Calculated properties

1. Sc₃InS₆ (R3): r2SCAN meta-GGA volume 21.5 Å³ per atom
2. Li3La(CN2)3 (R3c): r2SCAN meta-GGA volume 13.4 Å³ per atom
3. KNaGe₂O₃ (R32): r2SCAN meta-GGA volume 17.0 Å³ per atom
4. Cu₂S (copper(I) sulfide) (Cmcm): r2SCAN meta-GGA volume 16.2 Å³ per atom [experimental value: Cu2S (P43212): volume = 15.02 Å³/atom (diffraction)]
5. Mg₇Al₂W₄Mo₄N₁₈H₂ (P-3m1): r²SCAN+rVV10 volume 9.5 Å³ per atom
6. Co₂Al₉ (P2₁/c): r2SCAN meta-GGA volume 14.7 Å³ per atom
7. Mn2AsTe (Pna21): r2SCAN meta-GGA volume 27.5 Å³ per atom
8. MgIn₁₄TcO₂₄ (P-1): r2SCAN meta-GGA volume 12.9 Å³ per atom